Computed values

According to SevenNet-0+D3(BJ) (machine-learned potential), KSb₂NbO₆ (space group P4mm) (remark: without LO-TO splitting) has a highest Γ-point phonon frequency of 836 cm⁻¹.

According to DFT (LDA), NaBaZrBiO₆ (space group F-43m) (+2.4% biaxial strain in the (001) plane) has a m_e* of 0.33 mₑ.

According to DFT (PBEsol), CoPt₃Ge₂Si₂ (space group Pm) has an average DOS within approximately ±0.2 eV of the Fermi level of 0.314 states/eV per atom.

At the DFT (r2SCAN) level, YLaAl₂O₆ (space group R3) shows a m_e* of 0.77 mₑ.

At the DFT (LDA) level, BaAu₂PAs (space group I4mm) shows an E_f of -0.5 eV per atom.

At the PET-OMat-S+D3(BJ) (machine-learned potential) level, LiSbSe₂ (space group I4₁/amd) shows an E_f of -0.7 eV per atom.

According to hybrid DFT (HSE06), GeScBiTe₄ (space group Cccm) (remark: doubtful: it includes the strain energy of another functional's geometry) has an energy per atom referenced to the I-4m2 atomic arrangement of -15.45 meV atom⁻¹.

At the DFT (PBEsol) level, CuPt-ordered InGaSb₂ (+2% biaxial strain in the (0001) plane) (remark: without LO-TO splitting) shows a highest Γ-point phonon frequency of 201 cm⁻¹.

At the DFT (PBEsol) level, Ga₃AlN₄ (space group Pm) shows a shortest Ga–neighbor distance in the first coordination shell of 1.936 angstrom and a maximum distance from Ga to its first-shell neighbors of 1.962 angstrom.

At the DFT (PBE) level, W₂Mo₃ (space group R-3m) (at 5 GPa) shows an average DOS within approximately ±0.2 eV of the Fermi level of 0.762 states/eV per atom.

At the optB88-vdW level, Bi4S3Te3 (space group R3m) (+1.5% biaxial strain in the (001) plane) shows a calculated band gap of 0.3 eV. When unstrained Bi2Te1.5S1.5 (alloy, R-3m) is measured, the band gap is 0.2 eV (ARPES at 10-80 K).

At the HSE06@PBE level, 2H-SiC (space group P6₃mc) (-2.25% uniaxial strain along [11-20]) shows a calculated band gap of 3.0 eV. As measured, unstrained SiC (2H, P63mc) has a band gap of 3.2 eV.

According to PBE+U, YFe₄Ni₃O₁₂ (space group Im-3) has a mean atomic volume of 10 Å³ per atom.

According to DFT (PBE), TaNbN₂ (space group Imm2) has a calculated band gap of 0.4 eV.

According to GW (G0W0 from PBE), KLiSe (space group P4/nmm) (-0.8% uniaxial strain along [100]) has a calculated band gap of 4.2 eV.

According to MS2, PdFe (space group Pm-3m) (remark: not the ground state) has an average DOS within approximately ±0.2 eV of the Fermi level of 1.003 states/eV per atom, a mean Fermi velocity ⟨v_F⟩ of 3.393 10⁵ m/s, a spin polarization ratio near the Fermi energy of -73.46 % and a largest local spin magnetic moment μ_spin of 3.122 μ_B. In the lab, PdFe (P4/mmm) shows an ordered moment of 2.9 μB (for Fe, neutron diffraction).

According to DFT (PBEsol), BaSrZr2O6 (space group P4/mmm) (+6.75% shear strain between [100] and [001]) has a m_e* of 0.49 mₑ.

At the SCAN level, ZrPtS₄ (space group C2/m) (+0.8% uniaxial strain along [001]) shows a hole effective mass (harmonic mean over directions) of 0.817 mₑ.

At the DFT (LDA) level, In₂GaAlO₆ (space group R3) (+2% uniaxial strain along [0001]) shows a calculated band gap of 2.1 eV.

According to DFT (PBEsol), GaSbAs2 (space group R3m) (on the lattice of GaAlAs2) has a mean nearest-neighbour distance of 2.671 angstrom and a mean bond length between the Sb site and its 4 nearest neighbours of 2.833 angstrom.

At the DFT (LDA) level, TiPt₂S₃Se₃ (space group P3m1) shows an average DOS within approximately ±0.2 eV of the Fermi level of 0.188 states/eV per atom.

According to DFT (PBE), Sr₂TiSnO₆ (space group P4mm) has a calculated lowest direct band-gap energy E_dir of 3.345 eV.

At the PET-OMat-S (machine-learned potential) level, Pt₃CoNi₈ (space group Pmmm) shows a B_0 of 201 GPa.

According to CHGNet 0.3.0 (machine-learned potential), rock-salt YAs (space group Fm-3m) (-1.5% uniaxial strain along [001]) has an E(ε) − E(0) of 1.577 meV atom⁻¹ and a uniaxial stress σ (positive in tension) of -1.363 GPa.